HSE gives LuBa2SbO6 (Fm-3m) a calculated VBM–CBM gap of 5.34 eV.

r2SCAN+SOC gives BaSrAuGe (R3m) (on the lattice of BaSrCuGe) a calculated VBM–CBM gap of 0.00 eV.

DD-RSH-CAM gives Zn6S2TeSe3 (P1) (+1.5% uniaxial strain along [001], other dimensions held) a calculated VBM–CBM gap of 2.87 eV.

HSE predicts that Al5PAs2Sb2 (Imm2) has a calculated VBM–CBM gap of 1.63 eV.

HSE gives ordered Sc0.75In0.25N (I4/mmm) (under 1.5 GPa) a calculated VBM–CBM gap of 1.61 eV.

HSE gives ZnCu2I4 (I-42m) a calculated VBM–CBM gap of 3.09 eV. As measured, ZnCu2I4 (I-42m) has a band gap of 3.1 eV (film, optical absorption).

DSH gives BaCO3 (Imm2) a calculated VBM–CBM gap of 8.35 eV.

GW (G0W0@PBE) gives CdP2 (Pna21) (-1.5% strain along [010], no Poisson relaxation) a calculated VBM–CBM gap of 1.99 eV. Experimentally, unstrained CdP2 (phase not stated) has a band gap of 2.02 eV.

HISS predicts that Zn3Pd3Sc4Mg2 (Imm2) has a calculated VBM–CBM gap of 0.00 eV.

HSE gives KAuC2 (P4/mmm) a calculated VBM–CBM gap of 2.86 eV.

HSE gives InN (F-43m) (uniaxial strain ε = +2% along [110]) a calculated VBM–CBM gap of 0.39 eV. As measured, unstrained InN (zincblende, F-43m) has a band gap of 0.61 eV (direct).

HSE gives LaAuGa6 (P4/mmm) (-1% biaxial strain in the (100) plane) a calculated VBM–CBM gap of 0.00 eV.

rev-vdW-DF2 gives AlNaP2Se3S3 (P1) a calculated VBM–CBM gap of 2.16 eV.

LC-ωPBE predicts that Al3PSb2 (P3m1) (uniaxial strain ε = -0.8% along [0001]) has a calculated VBM–CBM gap of 5.44 eV.

DFT-LDA predicts that Sn2SSeTe2 (P3m1) (biaxially strained by +2% in the (0001) plane) has a calculated VBM–CBM gap of 0.00 eV.

HISS+SOC predicts that Si3Al5 (Cmmm) has a calculated VBM–CBM gap of 0.00 eV.

r2SCAN+rVV10 predicts that Al2Au2SeTe3 (P3m1) (remark: doubtful: it relaxed to a cell whose proportions differ from the given one's by over 8%) has a calculated VBM–CBM gap of 0.00 eV.

HSE gives CrNb7 (Cmmm) a calculated VBM–CBM gap of 0.00 eV.

HSE predicts that Ca4Cd2SbAsBi2 (Cm) has a calculated VBM–CBM gap of 0.79 eV.

r2SCAN+SOC gives SnPb2Mg2S5 (R3m) (under 1 GPa) a calculated VBM–CBM gap of 0.29 eV.

vdW-DF-cx gives WRuIr2 (P4/mmm) a calculated VBM–CBM gap of 0.00 eV.

HSE gives double half-Heusler InNi2Ti2Sb a calculated VBM–CBM gap of 0.60 eV.

GGA-PBEsol gives ZnCdMg2O4 (P4mm) (biaxially strained by -1.5% in the (001) plane) a calculated VBM–CBM gap of 0.30 eV.

HISS predicts that PbCl2F (I4/mmm) has a calculated VBM–CBM gap of 1.90 eV.